Compound & Space group & System & observed & Method & Remark & Result \\
\hline
GeSi2C3 & P63mc & - & - & DFT-PBEsol & doubtful: it includes the strain energy of another functional's geometry & E$_{f}$ 0.0 eV per atom \\
BaCuHfO$_{4}$ & I4mm & - & - & MACE-MPA-0 (machine-learned potential) & - & V/N 14 Å^3/atom \\
GaNbO$_{4}$ & C2/m & +1.5% biaxial strain in the (010) plane & - & DFT-PBEsol & - & theoretical VBM–CBM gap 3.6 eV \\
HgMgS2 & P63mc & - & - & PET-OMAD-S (machine-learned potential) & - & isotropic shear modulus μ (Hill approximation) 15.23 GPa; Hill Young's modulus E$_{H}$ 41.97 GPa; elastic stiffness coefficient c$_{11}$ 80.08 GPa; elastic stiffness coefficient c$_{12}$ 51.69 GPa; elastic stiffness coefficient c$_{13}$ 40.69 GPa; elastic stiffness coefficient c$_{33}$ 88.28 GPa \\
PtRuW$_{6}$ & P4/mmm & - & - & BLYP & - & V/N 16 Å^3/atom \\
TiPdGe2 & Pmn21 & +1.12% shear strain between [001] and [100] & - & PET-OMAD-S (machine-learned potential) & - & E$_{strained}$ − E$_{unstrained}$ 0.126 meV per atom; shear stress τ 0.252 GPa \\
MgN$_{4}$Si$_{2}$Zn & P2$_{1}$ & -3% uniaxial strain along [001] & - & DFT-PBE & - & V/N 11 Å^3/atom \\
Ag$_{3}$InNi$_{2}$ & P-6m2 & - & - & DFT (r2SCAN) & - & density of states N(E) averaged over approximately E$_{F}$ ± 0.2 eV 0.580 states/eV per atom \\
CaCsH$_{3}$ & Pm-3m & - & - & HSE06@PBE & - & theoretical VBM–CBM gap 4.2 eV \\
B3 BeTe & - & - & band gap 2.8 eV & PBEsol+SOC & - & theoretical VBM–CBM gap 1.5 eV \\
NiRu & Pm-3m & - & - & r2SCAN+rVV10 & - & density of states N(E) averaged over approximately E$_{F}$ ± 0.2 eV 1.027 states/eV per atom; average electron speed at the Fermi level 4.792 10⁵ m/s; directionally averaged bare plasma frequency 7.904 eV; ρ × λ (directional average) 4.545 10⁻¹⁶ Ω m² \\
CoGe$_{2}$Ni$_{3}$Si$_{2}$ & Pm & - & - & DFT-PBE & - & density of states N(E) averaged over approximately E$_{F}$ ± 0.2 eV 0.303 states/eV per atom \\
CoCu$_{3}$ & C2/m & - & - & EAM (force field) & - & softest optical mode frequency at q = 0 (negative if unstable) 112.7 cm^-1 \\
B6P5N & Cm & - & - & HSE06@PBE & - & theoretical lowest direct band-gap energy E$_{dir}$ 2.675 eV \\
GaInS$_{3}$ & C2/m & +1% biaxial strain in the (001) plane, other dimensions held & - & DFT-PBEsol & doubtful & direction-averaged hole mass m$_{h}$ (harmonic mean) 1.004 m0 \\
B$_{2}$NP & R3m & - & - & DFT (LDA) & - & E$_{f}$ -0.5 eV per atom \\
GeRu$_{2}$Si & P2$_{1}$ & at 4.5 GPa & RuSi0.5Ge0.5 (alloy, P213) at ambient pressure: band gap 0.2 eV (electrical transport) & DFT (LDA) & - & theoretical lowest direct band-gap energy E$_{dir}$ 0.308 eV \\
InS & P6$_{3}$mc & - & - & DFT (LDA) & doubtful & DOS at the Fermi level 0.348 states/eV per atom \\
O$_{3}$PbZr & P4mm & -0.75% biaxial strain in the (001) plane & unstrained O3PbZr (Pbam): density 8.3 g/cm³ & DFT-PBEsol & - & a-axis lattice constant 4.083 Å; c-axis length 4.288 Å; density ρ 8.048 g/cm^3; average distance from each atom to its closest neighbor 2.125 Å; smallest first-neighbour distance of zirconium 1.969 Å; d$_{max}$ from Zr to its first coordination shell 2.320 Å \\
cassiterite (O$_{2}$Sn) & - & +1% biaxial strain in the (001) plane & unstrained O2Sn (P42/mnm): volume 11.91 Å³/atom (diffraction) & DFT-PBE & - & V/N 13 Å^3/atom \\
GeHf$_{2}$O$_{8}$Ti & P2 & - & - & DFT (r2SCAN) & doubtful & m$_{e}$* 1.27 m0 \\
InO$_{4}$V & P-42$_{1}$m & - & InO4V (Cmcm): volume 13.53 Å³/atom (diffraction) & DFT-PBE & - & V/N 12 Å^3/atom \\
α-Al & - & - & - & DFT-PBE & - & density of states N(E) averaged over approximately E$_{F}$ ± 0.2 eV 0.385 states/eV per atom; average electron speed at the Fermi level 14.88 10⁵ m/s \\
clausthalite (PbSe) & - & - & volume 28.71 Å³/atom (diffraction) & PET-MAD-S 1.6 (machine-learned potential) & - & V/N 30 Å^3/atom \\